Q: What does DFT-PBEsol give for the (11-20) surface of In2Al2N3P (space group P3m1) (6.8 Å film)?
A: The surface energy σ is 0.59 J/m^2.

Q: What does HSE12s give for a neutral Ta-on-Nb antisite in HfTa4Nb2C7 (space group C2/m) (28-atom cell)?
A: The density of states within about 0.4 eV of the Fermi energy is 0.254 states/eV per atom.

Task: estimate the DFT-PBEsol result for a neutral Ca vacancy (next to 6 Ca and 6 Sr) in Sr2Ca4La (space group P3m1) (28-atom cell).
Answer: density of states within about 0.4 eV of the Fermi energy 1.413 states/eV per atom

Task: estimate the DFT (r2SCAN) result for CoCu3 (space group P-6m2).
Answer: polycrystalline longitudinal elastic wave velocity vl 5.271 km/s, polycrystalline shear wave velocity 2.621 km/s and Debye temperature from elastic constants 389.9 K

Task: estimate the r2SCAN-L result for an yttrium dopant on a hafnium site (6-fold site) in Hf3Si2 (space group P4/mbm) (1 out of 18) (remark: doubtful: it includes the strain energy of another functional's geometry).
Answer: ΔE_sub 0.62 eV

Task: estimate the HISS result for the (11-20) surface plane of RuCo2Ni2Al5 (space group Cm) (6.1 Å thick layer).
Answer: magnetic moment 0.29 Bohr magnetons per atom

Task: estimate the hybrid DFT (HSE06) result for the (11-20) surface plane of Eu2PI (space group R-3m) (6.4 Å thick layer).
Answer: E_vac − E_VBM 3.19 eV

Q: What does PBEsol+DMFT give for Na2Li2RuO4 (space group C2/m) (remark: not the ground state)?
A: The largest local d moment surviving at long times in the paramagnet is 1.694 Bohr magnetons and the maximum equal-time d-shell moment is 2.043 Bohr magnetons.

Q: What does PET-OMAD-S (machine-learned potential) give for the (100) surface of K3Na2I5 (space group Immm) (9.5 Å film)?
A: The surface energy σ is 0.18 J/m^2.

Task: estimate the DFT (LDA) result for a neutral molybdenum self-interstitial in TaMo3Se6Te2 (space group P1) (24 atoms per supercell, pure elements as reference) (remark: doubtful: it includes the strain energy of another functional's geometry).
Answer: defect formation enthalpy ΔHf 1.59 eV

Task: estimate the SevenNet-l3i5 (machine-learned potential) result for Y4PdCu2Zn (space group R-3m).
Answer: elastic stiffness constant C44 20.92 GPa, Hill-averaged Poisson ratio 0.364, polycrystalline longitudinal elastic wave velocity vl 3.950 km/s, polycrystalline shear wave velocity 1.826 km/s and Debye temperature from elastic constants 219.3 K

Q: What does r2SCAN+rVV10 give for AuCu3Sn2Bi2 (space group P3m1)?
A: The density of states within about 0.4 eV of the Fermi energy is 0.396 states/eV per atom.

Task: estimate the DFT (r2SCAN) result for a titanium dopant on a vanadium site in Rb2LiVS4 (space group Fddd) (1 out of 4) (remark: doubtful).
Answer: total spin moment ms of the cell 0.999 Bohr magnetons

Task: estimate the PET-OMat-S (machine-learned potential) result for a neutral vanadium vacancy defect in VCrMnSi (space group F-43m) (32 atoms per supercell, pure elements as reference).
Answer: defect formation enthalpy ΔHf 2.31 eV

Task: estimate the r2SCAN+D3(BJ) result for an ultrathin sheet of MgBi2Te4 (space group R-3m) (2L).
Answer: harmonic mean of the directional hole effective masses 1.568 m0

Q: What does r2SCAN+SOC give for a selenium dopant on a sulfur site in a sheet of CoTeS (1 out of 12)?
A: The calculated highest occupied to lowest unoccupied eigenvalue gap is 0.000 eV.

Task: estimate the DFT (r2SCAN) result for the (010) surface plane of CaLaO4 (space group Cm) (4.0 Å thick layer).
Answer: work function 4.73 eV

Q: What does DFT-PBEsol give for an oxygen dopant on a nitrogen site (site 5 of 7) in In2Ga6N7Sb (space group Pm) (1 out of 14)?
A: The unit cell dimension a is 5.306 Å, the b-axis lattice constant is 3.183 Å, the c is 13.56 Å, the doped-site bond distance d_avg, averaged over the 4 nearest neighbours is 2.094 Å and the relative change in volume per atom is -0.188 %.

Task: estimate the DFT-PBEsol result for Ti substituting for Zr (site 2 of 2) in LaZr4Se8 (space group R-3m) (1 in 16).
Answer: ΔE_sub 0.74 eV

Task: estimate the hybrid DFT (HSE06) result for RbScGaF7 (space group Amm2) (remark: doubtful: it includes the strain energy of another functional's geometry).
Answer: formation energy -3.33 eV/atom

Q: What does hybrid DFT (HSE06) give for a nitrogen dopant on an arsenic site (site 3 of 4) in Ga6Al2As7Sb (space group Pmm2) (1 out of 14)?
A: The calculated widest DOS gap near the Fermi level EF is 0.851 eV and the calculated highest occupied to lowest unoccupied eigenvalue gap is 0.851 eV.

Q: What does optB86b-vdW give for a neutral lead vacancy defect (site 6 of 6) in Pb3SnS3Se (space group Cm) (48 atoms per supercell, pure elements as reference) (remark: doubtful: it includes the strain energy of another functional's geometry)?
A: The defect formation enthalpy ΔHf is 1.79 eV.

Task: estimate the r2SCAN-L result for LiNbO2 (lithium niobite) (space group P6_3/mmc).
Answer: calculated widest DOS gap near the Fermi level EF 1.729 eV and calculated highest occupied to lowest unoccupied eigenvalue gap 1.729 eV

Q: What does hybrid DFT (HSE06) give for β-tellurium trioxide?
A: The calculated widest DOS gap near the Fermi level EF is 2.998 eV and the calculated highest occupied to lowest unoccupied eigenvalue gap is 2.998 eV.
In the lab, it shows a band gap of 3.25 eV (VF3-type rhombohedral (phase I, beta-TeO3), powder).

Q: What does DFT (LDA) give for a lead dopant on an arsenic site in Zr6FeAs2 (space group P-62m) (1 out of 6)?
A: The density of states within about 0.4 eV of the Fermi energy is 0.961 states/eV per atom.

Task: estimate the hybrid DFT (HSE06) result for N substituting for O in FrYO2 (space group P63/mmc) (1 in 16) (remark: doubtful: it includes the strain energy of another functional's geometry).
Answer: ΔE_sub 5.51 eV

Q: What does DFT (r2SCAN) give for a bismuth dopant on an antimony site (site 2 of 2) in B7P3As2Sb2 (space group R3m) (1 out of 8)?
A: The unit cell dimension a is 3.416 Å, the c is 58.67 Å, the doped-site bond distance d_avg, averaged over the 4 nearest neighbours is 2.244 Å and the relative change in volume per atom is 0.527 %.

Task: estimate the DFT (r2SCAN) result for Mn substituting for V in K2H2VOF5 (space group C2/c) (1 in 4).
Answer: ΔE_sub 1.86 eV

Q: What does DFT (LDA) give for a platinum dopant on a germanium site in chalcopyrite zinc germanium arsenide (1 out of 8) (remark: doubtful: it includes the strain energy of another functional's geometry)?
A: The ΔE_sub is 1.22 eV.

Q: What does r2SCAN+SOC give for the (101) surface of TlSe-type KInS2 (space group I4/mcm) (12.6 Å film)?
A: The surface energy σ is 0.52 J/m^2.

Q: What does DFT (r2SCAN) give for a neutral iron vacancy defect (site 2 of 3) in Fe14CoPt (space group Pm-3m) (periodic cell with 32 atoms)?
A: The largest host-atom relaxation distance is 0.100 Å.

Q: What does SevenNet-0 (machine-learned potential) give for the (10-10) surface plane of Sn2NiF6 (space group P-3) (10.1 Å thick layer)?
A: The surface energy σ is 0.24 J/m^2.